Compound  Space group  Case  Method  Remark  E_form [eV/atom]  measured
TiNiAl₂  I4/mmm  -  DFT (r2SCAN)  doubtful  -0.36  -
Ge₆SSe₃Te₂  C2/m  -  PET-OMat-S (machine-learned potential)  -  -0.14  -
SnGeO₄  Pnc2  -  LAK  doubtful: it includes the strain energy of another functional's geometry  -1.89  -
Cr4OTe3Cl4  Pmm2  -  DFT (r2SCAN)  doubtful: it includes the strain energy of another functional's geometry  -0.94  -
FePtNi₂  R3̄m  -  DFT (PBEsol)  -  0.00  -
PbTiCSn  P3m1  -  DFT (PBEsol)  -  0.50  -
Ta₃Mn₃Sb₂  Pmm2  -  WC  doubtful: it includes the strain energy of another functional's geometry  0.15  -
SiTeH2  P4/mmm  -  PET-OMAD-S (machine-learned potential)  -  0.22  -
PtZnSeTe  P4/mmm  -  optB88-vdW  -  -0.20  -
CsCdI₂Br  Fmmm  -  DFT (PBEsol)  -  -1.18  -
Hf₂TiNbN₄  Cmmm  -  DFT (PBEsol)  -  -1.78  -
VSnSe₄  P3̄m1  -  DFT-LDA  doubtful: it includes the strain energy of another functional's geometry  -0.42  -
zinc-blende HgS  -  -  PET-OMat-S (machine-learned potential)  -  -0.12  formation enthalpy -0.278 eV/atom (metacinnabar, 298.15 K)
ZrGeSi₂O₈  Imm2  -  MACE-MPA-0 (machine-learned potential)  -  -2.57  -
B20 CoSi  P2₁3  -  DFT (PBE)  doubtful: it includes the strain energy of another functional's geometry  -0.61  formation enthalpy -100 kJ/mol (298 K)
HfZrMoN₃  P3m1  -  PET-OMat-S (machine-learned potential)  -  -1.28  -
La₂TiNiS₆  Fm3̄m  -  DFT (PBE)  doubtful: it includes the strain energy of another functional's geometry  -1.35  -
ScCo₆As₄  P6̄m2  -  DFT (PBE)  -  -0.44  -
Ni₂MnSi  Fm3̄m  -  PET-OMat-S (machine-learned potential)  -  -0.38  -
zinc-blende GaP  -  -  LAK  -  -0.58  formation enthalpy -103 kJ/mol (from red phosphorus, at 298 K, by solution calorimetry in liquid tin)
InB7N8  Imm2  -  PET-OMAD-S (machine-learned potential)  doubtful: it includes the strain energy of another functional's geometry  -0.56  -
Sc2GaAlO6  Cm  -  DFT-LDA  -  -3.24  -
Mo₂SeTe₃  P3m1  -  DFT (PBE)  doubtful: it includes the strain energy of another functional's geometry  -0.35  -
Co2Ni2SiGe3  Pm  -  DFT (PBEsol)  -  -0.40  -
PtAu  Imma  -  RPBE  -  0.08  -
WPtS₂Se₂  Imm2  -  DFT (PBE)  -  -0.32  -
Bi4SSe5  -  sheet  DFT (PBEsol)  -  -0.36  -
Ba₂SrTi₃O₉  Cmm2  -  MACE-MPA-0 (machine-learned potential)  -  -3.25  -
WN  Fm3̄m  -  PW91  -  0.28  WN (phase not stated): formation enthalpy -24 kJ/mol
Hf₂TiS₃Se₃  P3m1  -  MACE-MPA-0+D3(BJ) (machine-learned potential)  -  -1.44  -
Cd2SSe  Amm2  -  r²SCAN+rVV10  -  -0.57  -
InSbSeTe2  Cm  -  PBE+D3(BJ)  -  -0.23  -